## Nb4Al4Si2C9 (P-3m1), dilute Cu solute
r2SCAN meta-GGA results
solution enthalpy ΔH_sol of copper: 2.08 eV
heat of solution of copper at its solubility limit: 2.24 eV
ΔV_rel(Cu): -0.6 Å³
solution enthalpy difference (at saturation minus from the element): 0.16 eV

## PbZrSiO5 (C2/c)
HSE06 hybrid DFT results
calculated E_gap: 4.68 eV

## Pd5Tl3 (Pbcm)
r2SCAN meta-GGA results
E_form: -0.23 eV/atom

## TiNiCu₂ (I4/mmm)
r2SCAN meta-GGA results
mean energy for a set of vacant lattice sites: 1.34 eV

## NbV₂O₆ (P2₁)
r2SCAN meta-GGA results
crystal density: 5.08 g cm⁻³
energy above the lowest-energy combination of other phases: -18 meV per atom
energy of cohesion: 6.42 eV/atom
total DOS at the Fermi energy: 0.04 per eV per atom

## Sr₂Cd(PO₄)₂ (R3)
r2SCAN meta-GGA results
E_form: -2.76 eV/atom

## Cr₃Nb₅Se₂₀ (Pm), (2 0 -3)-oriented surface
r2SCAN+rVV10 results
surface energy: 0.27 J m⁻²

## Li₃₂Hf₁₆AsN₃₁ (P3m1)
r2SCAN meta-GGA results
shear modulus G: 116 GPa
tensile modulus: 269 GPa

## CaSiTeO6 (P-6c2)
r2SCAN meta-GGA results
net spin moment: 0.00 μ_B/atom

## IrSn₂Ge (Cmce)
r2SCAN meta-GGA results
net spin moment: 0.00 μ_B/atom

## Cu₂WTe₄ (P-42c)
r2SCAN+rVV10 results
E_form: -0.04 eV/atom

## Ti2Au2C (P-3m1)
r2SCAN meta-GGA results
cell volume per atom: 14.7 Å³ per atom

## Cs₄KBiTaO₃ (Pca2₁), no spin
r2SCAN+rVV10 results
cell volume per atom: 38.7 Å³ per atom

## MgFe₅O₉ (P-1)
r2SCAN+U results
shear modulus G: 81 GPa
tensile modulus: 213 GPa

## orthorhombic perovskite neodymium gallium oxide, no spin
r2SCAN meta-GGA results
E_form: -2.93 eV/atom

## V₂W₃O₁₄ (P2₁/m)
DD-r2SCANH with spin-orbit coupling results
calculated E_gap: 2.85 eV

## Bi₂S₃ (bismuth sulphide) (R-3m)
r2SCAN meta-GGA results
cell volume per atom: 27.3 Å³ per atom
lab value: Bi2S3 (Pnma): volume = 24.91 Å³/atom (diffraction)

## Mg₈Mo₁₆O₅₅Te (P1)
HSE06 hybrid DFT results
net spin moment: 0.00 μ_B/atom

## Ag₁₅HgCd₈Ge₇BSe₃₂ (P1), (1 0 -1)-oriented surface
r2SCAN meta-GGA results
surface energy: 0.29 J m⁻²

## ordered Mg₀.₅Cd₀.₅Te₀.₂₅S₀.₇₅ (Pmn2₁), Li-on-Mg substitution
the study of a defect (r2SCAN+rVV10, against HSE06's band edges, with one trapped carrier's self-interaction removed) results
defect formation enthalpy at mid-gap E_F under the growth conditions most favourable to the defect: 0.31 eV

## Be₁₂CON₆ (R-3)
r2SCAN meta-GGA results
bulk modulus: 193 GPa

## A15 Mo₃Ge (Pm-3n), (1 0 0)-oriented surface
the study of adsorption in HSE06+D4 (starting from r2SCAN's structures) results
E_ads(H) from HSE06+D4: -1.09 eV
E_ads(N) from HSE06+D4: -1.39 eV
E_ads(H) − E_ads(N) (HSE06+D4): 0.30 eV

## CsLuSc₂Zr₂N₆ (P-3m1)
DFT (PBEsol) results
bulk modulus: 161 GPa

## CaTe (P63/mmc)
HSE06 hybrid DFT results
calculated E_gap: 2.36 eV
lab value: CaTe (Fm-3m): optical gap = 4.1 eV

## K₃NaSn₂Se (Fd-3m)
r2SCAN+rVV10 results
E_form: -0.70 eV/atom

## Au₈GeAs₁₅ (P1)
r2SCAN meta-GGA results
shear modulus G: 23 GPa
tensile modulus: 59 GPa

## TaW₇ (P4/mmm)
r2SCAN meta-GGA results
elongation of the crystal's equilibrium form: 1.01
Wulff shape flatness: 1
surface energy weighted by Wulff facet area fractions: 3.62 J m⁻²
formation energy of a 5-nanometer particle: 0.400 eV/atom
Wulff shape sphericity Ψ: 0.96
area fraction of {001} facets in the Wulff shape: 0.0 %

## Ba₂BeAlO₃N (C2/m), (1 0 0)-oriented surface
r2SCAN+rVV10 results
ionisation potential from a semi-local functional: 1.32 eV
χ (semilocal DFT): -1.40 eV

## ZnBeAlPN₄ (I-4)
r2SCAN meta-GGA results
bulk modulus: 214 GPa

## CuCd2ZnS4 (I-42m)
r2SCAN meta-GGA results
crystal density: 4.60 g cm⁻³
energy above the lowest-energy combination of other phases: 83 meV per atom
energy of cohesion: 3.06 eV/atom

## Mg₂CuZn₃ (R-3m)
r2SCAN meta-GGA results
cell volume per atom: 15.3 Å³ per atom

## La₂AcNi₆B₆C₃ (I4/mmm), (1 1 2)-oriented surface, no spin
r2SCAN meta-GGA results
workfunction: 3.19 eV